First-principles data

According to r2SCAN+rVV10//rev-vdW-DF2, WOI3 (Pnnm) (remark: not checked against measurements; open d shells are described poorly without a U) has an E_f (from solid W and O₂ gas and I₂ gas) of -1.01 eV per atom.

According to RPBE//rev-vdW-DF2, rutile ZnF2 (P42/mnm, tetragonal) (remark: not checked against measurements) has an E_f of -2.19 eV per atom. In the lab, ZnF2 (P42/mnm) shows a formation enthalpy of -736.4 kJ/mol (298 K).

According to PBEsol on r2SCAN geometries, ZrN (Fm-3m) has an E_f of -1.94 eV per atom. Experimentally, ZrN (Fm-3m) has a formation enthalpy of -365.3 kJ/mol (298 K, NIST-JANAF thermochemical tables).

At the r2SCAN+rVV10//rev-vdW-DF2 level, FeB-type HfSi (Pnma) shows an E_f of -0.88 eV per atom. Measurements on HfSi (Pnma) find a formation enthalpy of -34 kcal/mol (298 K, listed as formation energy).